| Compound | Symmetry | System | Theory | Remark | Result | lab value |
|---|---|---|---|---|---|---|
| elpasolite CLLC | Fm$\bar{3}$m | under an applied pressure of 1 GPa | PBE | - | total (electronic + ionic) dielectric constant 10.7 | - |
| CdI2-type magnesium iodide | - | [1$\bar{1}$00]–[11$\bar{2}$0] shear strain: +3.38% | GW (G0W0 from LDA) | - | calculated lowest direct bandgap 5.208 eV | - |
| GaPt$_7$ | Fm$\bar{3}$m | - | GFN1-xTB (tight binding) | - | volume 16.5 Å³/atom | - |
| ilmenite cadmium metastannate | - | uniaxial ε_[0001] = +3%, ε$_⊥$ = 0 | LDA | - | calculated band-gap energy 1.08 eV | unstrained CdSnO3 (ilmenite, R-3): band gap 3.07 eV |
| K2CuSb | Cmcm | -1% biaxial strain in the (001) plane | PBEsol | - | average electron effective mass 0.42 m_e | - |
| silicon carbide (SiC) | P$\bar{6}$m2 | - | PBE | - | density 3.629 g/cm³; mean NN distance 2.097 angstrom; a-axis lattice constant 2.873 angstrom; length of lattice vector c 2.567 angstrom; shortest Si–X distance (X any atom) 2.097 angstrom | SiC (phase not stated): density 3.21 g/cm³ (300 K) |
| γ-CuBr | F-43m | - | PET-MAD-S 1.6 (machine-learned potential) | without LO-TO splitting | highest-frequency Γ mode without LO–TO splitting 137 cm-1 | highest zone-centre phonon 138 cm⁻¹ (single crystal, 80 K, Raman) |
| vacancy-ordered double perovskite cesium zirconium iodide | - | - | MACE-MPA-0 (machine-learned potential) | - | Hill-averaged shear modulus G$_H$ 3.21 GPa; modulus of elasticity (Hill average) 8.21 GPa; elastic modulus C$_{11}$ 8.80 GPa; elastic modulus C$_{12}$ 4.91 GPa; elastic modulus C$_{44}$ 4.49 GPa; VRH Poisson's ratio 0.279 | - |
| AgCu$_2$In | F$\bar{4}$3m | same cell size and shape as Li$_2$AgIn | PET-OMat-S (machine-learned potential) | - | lowest zone-centre optic mode frequency (negative when imaginary) 54.50 cm-1 | - |
| BaO$_6$PbZr$_2$ | P4/mmm | - | GLLB-SC | - | calculated band-gap energy 5.92 eV | - |
| HfN$_4$Zr$_3$ | P$\bar{3}$m1 | P$\bar{3}$m1 site ordering, fraction of unlike pairs = 25% | PW91 | doubtful: it includes the strain energy of another functional's geometry | formation energy from the elements -1.76 eV atom⁻¹ | - |
| Ru2CoCu | Pmm2 | - | r2SCAN | - | total magnetic moment per atom 0.62 μB/atom | - |
| zinc tungstate (ZnWO$_4$) | P2/c | biaxial ε$_∥$ = +1%, (100) plane | PBE | - | calculated lowest direct bandgap 2.834 eV | - |
| alpha-sodium iridate | - | -2.4% [010] uniaxial strain | SevenNet-0 (machine-learned potential) | - | volume 11.7 Å³/atom | - |
| K3OCl | Pm-3m | - | LDA | without LO-TO splitting | highest-frequency Γ mode without LO–TO splitting 299 cm-1 | - |
| InNbS$_4$ | P$\bar{6}$m2 | biaxial ε$_∥$ = +0.8%, (0001) plane | PBE+D3(BJ) | - | a-axis lattice constant 3.428 angstrom; length of lattice vector c 11.94 angstrom; density 4.594 g/cm³; mean NN distance 2.550 angstrom; minimum distance from Nb to its nearest neighbors 2.496 angstrom; longest Nb bond length in the first coordination shell 2.496 angstrom | - |